Calculated properties

According to GGA-PBEsol, SnV6Sb (Pm-3) has a volume of 14.6 Å³/atom.
According to r²SCAN, NbTaN (P4/nmm) has a volume of 13.1 Å³/atom.
According to HSE, TaHfCSb (P63mc) has a volume of 16.4 Å³/atom.
At the rev-vdW-DF2 level, SiTe (Cmc21) (-2% biaxial strain in the (010) plane) shows a volume of 27.8 Å³/atom.
At the vdW-DF2 level, BaRaCaWO6 (F-43m) shows a volume of 16.2 Å³/atom.
According to rev-vdW-DF2, Sb4Al3PAs6 (R3m) has a volume of 29.5 Å³/atom.
According to r²SCAN, AuRb2F (R-3m) has a volume of 30.3 Å³/atom.
According to r²SCAN, TiHfN2S (I4mm) has a volume of 18.3 Å³/atom.
According to GGA-PBEsol, Al6Rh4NbTa (I4/mmm) has a volume of 14.2 Å³/atom.
At the r2SCAN+D3(BJ)-ATM level, strontium titanate (SrTiO3) (R-3) shows a volume of 13.1 Å³/atom. Experimentally, SrTiO3 (Pm-3m) has a volume of 11.91 Å³/atom (diffraction).
According to r²SCAN, silver tetraiodomercurate (Ag2HgI4) (P-42m) has a volume of 38.4 Å³/atom. Measurements on Ag2HgI4 (P-42m) find a volume of 36.41 Å³/atom (diffraction).
At the r2SCAN+D3(BJ)-ATM level, SnCdCuAgSeS3 (P1) (ε_biax = -3% in the (010) plane) shows a volume of 22.7 Å³/atom.
According to GFN1-xTB (tight binding), 3R-molybdenum diselenide ([0001] axis strained uniaxially by -2.4%) (remark: doubtful: it relaxed to a cell whose proportions differ from the given one's by over 8%) has a volume of 19.8 Å³/atom.
According to PET-MAD-S 1.6 (machine-learned potential), ScRbTe2 (P63/mmc) has a volume of 34.2 Å³/atom.
At the PET-OMat-S (machine-learned potential) level, ZnHf2N (R-3m) shows a volume of 15.6 Å³/atom.
According to r²SCAN, TaCr2 (Fd-3m) (-1% uniaxial strain along [111]) has a volume of 13.6 Å³/atom. Measurements on unstrained TaCr2 (P63/mmc) find a volume of 14.11 Å³/atom (diffraction).
At the GGA-PBEsol level, YCuIn (P63/mmc) shows a volume of 20.8 Å³/atom.
According to SevenNet-l3i5 (machine-learned potential), B2NP (R3m) (ε_biax = +0.75% in the (0001) plane) has a volume of 8.4 Å³/atom.
At the PET-OMAD-S (machine-learned potential) level, Zn4HfCd (P6/mmm) shows a volume of 16.3 Å³/atom.
At the DFT-LDA level, ordered Ba0.5Sr0.5 (Pm-3m) shows a volume of 51.3 Å³/atom.
At the DFT-LDA level, GaInSe2Te (Cm) shows a volume of 27.0 Å³/atom.
According to r²SCAN, SnCu4Pd (F-43m) has a volume of 13.6 Å³/atom.
According to r²SCAN, InBa2O3Cl (P4/nmm) has a volume of 19.3 Å³/atom.
According to PBEsol+D3(BJ), RbO2Cl (Cmcm) has a volume of 18.8 Å³/atom.